In the lab, UAs (NaCl type, Fm-3m) shows an ordered moment of 1.9 μB (for U, type I phase, 63-127 K). At the rVV10 level, uranium monoarsenide in No. 221 shows a second-order elastic constant C12 of 54.79 GPa, a second-order elastic constant C44 of 17.03 GPa, a maximum local spin moment of 2.423 μB, a Poisson's ratio from the Hill-averaged bulk and shear moduli of 0.361, a longitudinal sound velocity v_l (polycrystalline) of 3.362 km/s and an isotropic aggregate V_S of 1.566 km/s.
At the PBEsol level, NiPt₂Sc in No. 139 shows a second-order elastic constant C12 of 168.8 GPa, a second-order elastic constant C13 of 156.9 GPa, a second-order elastic constant C33 of 274.9 GPa, a second-order elastic constant C44 of 95.01 GPa, a maximum local spin moment of 0.418 μB and a Poisson's ratio from the Hill-averaged bulk and shear moduli of 0.318.
At the PBEsol level, NaCl-type neptunium monotelluride shows a second-order elastic constant C12 of 0.17 GPa, a second-order elastic constant C44 of 9.85 GPa, a maximum local spin moment of 3.896 μB and a Poisson's ratio from the Hill-averaged bulk and shear moduli of 0.301.
At the PBEsol level, TlCoRhTi in No. 216 shows a second-order elastic constant C12 of 163.4 GPa, a second-order elastic constant C44 of 66.04 GPa, a maximum local spin moment of 0.926 μB, a Poisson's ratio from the Hill-averaged bulk and shear moduli of 0.386, a longitudinal sound velocity v_l (polycrystalline) of 4.553 km/s and an isotropic aggregate V_S of 1.962 km/s.
Measurements on GaFe3 (Fm-3m) find an ordered moment of 2.5 μB (for Fe). At the PBEsol level, D03 GaFe₃ shows a second-order elastic constant C12 of 188.9 GPa, a second-order elastic constant C44 of 151.7 GPa, a maximum local spin moment of 2.365 μB and a Poisson's ratio from the Hill-averaged bulk and shear moduli of 0.343.
At the r²SCAN level, GaCo₃ in No. 225 shows a second-order elastic constant C12 of 153.4 GPa, a second-order elastic constant C44 of 128.3 GPa, a maximum local spin moment of 2.064 μB, a Poisson's ratio from the Hill-averaged bulk and shear moduli of 0.308, a longitudinal sound velocity v_l (polycrystalline) of 5.614 km/s and an isotropic aggregate V_S of 2.956 km/s.
According to PBEsol, MnIrCoGe in F-43m has a second-order elastic constant C12 of 207.0 GPa, a second-order elastic constant C44 of 110.8 GPa, a maximum local spin moment of 3.296 μB, a Poisson's ratio from the Hill-averaged bulk and shear moduli of 0.355, a longitudinal sound velocity v_l (polycrystalline) of 5.208 km/s and an isotropic aggregate V_S of 2.467 km/s.
According to r²SCAN, ZnPtCoTi in No. 216 (remark: not the ground state) has a second-order elastic constant C12 of 155.4 GPa, a second-order elastic constant C44 of 111.3 GPa, a maximum local spin moment of 1.467 μB, a Poisson's ratio from the Hill-averaged bulk and shear moduli of 0.324, a longitudinal sound velocity v_l (polycrystalline) of 4.989 km/s and an isotropic aggregate V_S of 2.545 km/s.